BaTi(AsO4)2 [C2/m]
functional: r2SCAN+rVV10
energy of formation: -2.33 eV per atom

TiS [P-6m2, hexagonal]
functional: DFT (r2SCAN)
density: 4.47 g/cm³
energy above competing phases: -125 meV/atom
cohesive energy: 5.45 eV/atom
states at Fermi level: 0.15 per eV per atom
experiment: TiS (hexagonal, P63/mmc): density = 4.46 g/cm³ (theoretical density)

MgRh3 [Imm2, orthorhombic]
functional: DFT (r2SCAN)
energy of formation: -0.27 eV per atom

Tm2AlC [P63/mmc]
functional: DFT (r2SCAN)
remark: 4f moments left out; the magnetic order is undecided
largest atomic moment: 0.05 μB
magnetisation: 0.03 T
size of the spin polarisation at Fermi level: 65 %

YZnSn [P63/mmc, hexagonal]
functional: r2SCAN+rVV10
elongation of the equilibrium shape: 1
flatness of the equilibrium shape: 1.101
mean surface energy of the equilibrium shape: 1.27 J/m²
formation energy of a 5 nm particle: -0.475 eV per atom
sphericity of the equilibrium shape: 0.94

MgAg12Zn6 [R-3, rhombohedral], neutral V_{Mg} defect, under magnesium-rich conditions
functional: DFT (r2SCAN)
defect formation energy: 1.21 eV

Li9Nb14S28 [P-1, triclinic]
functional: DFT (r2SCAN)
bulk modulus: 67 GPa

orthorhombic BaSi2 (001)
functional: DD-RSH-CAM, as a correction to r2SCAN
remark: about 1.1 eV more on a face of like energy
electron affinity by DD-RSH-CAM: 1.96 eV
ionisation energy by DD-RSH-CAM at the most stable face: 3.22 eV
experiment: BaSi2 (Pnma): electron affinity = 3.2 eV (film)

NaMn7O12 (310) [Im-3, cubic], slab: large
functional: DFT (r2SCAN)
adsorption energy of O by r2SCAN: 1.78 eV

Hf7MoO16 [P1, triclinic]
functional: DFT (r2SCAN)
energy of formation: -3.54 eV per atom

inverse perovskite Eu3PbO (110)
functional: DFT (r2SCAN)
work function: 2.40 eV

tetragonal zircon BiVO4
functional: r2SCANh
static permittivity: 60.1
experiment: BiVO4 (C2/c): static permittivity = 68 (polycrystal, microwave measurement at 5 GHz)

Ti3SiN2 [P63/mmc, hexagonal]
functional: DFT (r2SCAN)
density: 4.89 g/cm³
energy above competing phases: 42 meV/atom
cohesive energy: 6.23 eV/atom
states at Fermi level: 0.39 per eV per atom

CaRuBi [P4/nmm]
functional: DFT (r2SCAN)
net moment: 0.00 μB per atom

Y2Hf2N3 [C2/m], (31-1) surface
functional: the study of adsorption in HSE06 (starting from r2SCAN's structures)
adsorption energy of H by HSE06: -1.103 eV

Zr2Au [I4/mmm]
functional: derived from r2SCAN, and from the RPA on the lowest face (on RPBE's orbitals, with r2SCAN's relaxation)
ratio of shear modulus times atomic spacing to surface energy by the RPA: 7.22

ScGa(BO3)2 [R-3, rhombohedral]
functional: hybrid DFT (HSE06)
calculated least direct gap: 6.67 eV
calculated band gap with spin-orbit coupling: 6.51 eV

Ba8Sr7Bi8MgIn8O48 [P1, triclinic]
functional: B3LYP
energy of formation: -1.97 eV per atom

SrZrO3 [Cmcm, orthorhombic]
functional: hybrid DFT (HSE06)
calculated least direct gap: 5.12 eV
density: 5.45 g/cm³
energy above competing phases: 7 meV/atom
experiment: SrZrO3 (orthorhombic-I perovskite, Pnma): density = 5.46 g/cm³ (298 K, theoretical density)

Zr5Pb3Te (10-12) [P63/mcm, hexagonal]
functional: DFT (r2SCAN)
work function: 3.65 eV

SbAsSe3 [P21/c, monoclinic]
functional: DFT (r2SCAN)
bulk modulus: 13 GPa

HfTi3O8 [P-1], (010) surface
functional: DFT (r2SCAN)
ionization potential: 7.76 eV

BiBO3 [P21/c, monoclinic]
functional: an optimally tuned hybrid (PBE-based)
tuned share of exact exchange at short range: 26.9 %
spread of the Wannier function that it's tuned on: 0.92 Å²

CaAg [Pm-3m, cubic]
functional: DFT (r2SCAN)
net moment: 0.00 μB per atom